Cd₄SSeTe₂ (P4/mmm); DFT-PBE; DOS within ~0.2 eV of EF: 0.273 states/eV per atom
Ga6TeSe2S3, sheet; DFT-PBEsol (remark: doubtful); VBM depth below vacuum: 6.04 eV
vanadium(IV) carbide (Fm3̄m), in the unit cell of TaC; vdW-DF-cx; magnetization M: 0.00 μB/atom
CaCdZn₁₀ (P6/mmm); MACE-MPA-0 (machine-learned potential); C44: 17.73 GPa; ν_VRH: 0.350; longitudinal sound speed in the polycrystalline material: 3.502 km s⁻¹; speed of sound (shear waves, polycrystal): 1.684 km s⁻¹; θD from elastic constants: 217.5 K
InGaS₂ (P3̄m1), in the unit cell of InGaSe₂; PET-OMat-S+D3(BJ) (machine-learned potential); frequency of the lowest Γ-point optical mode (negative values denote imaginary frequencies): 15.03 cm^-1
MgZn₂O₃ (P3m1), P3m1 ordered phase, 17% dissimilar pairs; SevenNet-l3i5 (machine-learned potential); atomic volume: 12.4 Å³ per atom
Nb₂TaCN₂ (P3m1); MACE-MPA-0 (machine-learned potential); E_form: -0.76 eV atom⁻¹
Sb₂SeTe₂, nanosheet, -1.5% equibiaxial in-plane strain; DFT-PBEsol (remark: doubtful); electron affinity (EA): 3.93 eV
GeBiSbTe₄ (I4̄m2), in the unit cell of SnBiSbTe₄; DFT-r2SCAN; average nearest-neighbour interatomic distance: 3.074 angstrom; avg. NN distance at the Ge site (6 neighbors): 3.098 angstrom
tetragonal zirconium trialuminide; MACE-MPA-0 (machine-learned potential); E_form: -0.48 eV atom⁻¹ [experiment: formation enthalpy = -206.4 kJ/mol, or -0.5348 eV/atom (D023 tetragonal (tI16), 298 K, solution calorimetry in liquid Al)]
LiCr₃O₈ (Pnnm), +2% uniaxial deformation along [001]; PET-OMat-S (machine-learned potential) (remark: not the ground state); atomic volume: 12.6 Å³ per atom
TiRu₂IrO₈ (P2/m); SevenNet-0 (machine-learned potential) (remark: without LO-TO splitting); highest Γ-point phonon frequency: 712 cm^-1